r2SCAN+rVV10 run on 2H β-gallium monoselenide finished: average volume per atom = 25 Å³ per atom; vs observed: volume = 24.24 Å³/atom (diffraction)
r2SCAN+rVV10 run on NaTiO(OH)3 (R-3) finished: hole self-trapping energy = 1.13 eV, position of the hole polaron level relative to the valence band edge = 2.76 eV, O-centered hole polaron level depth = 2.76 eV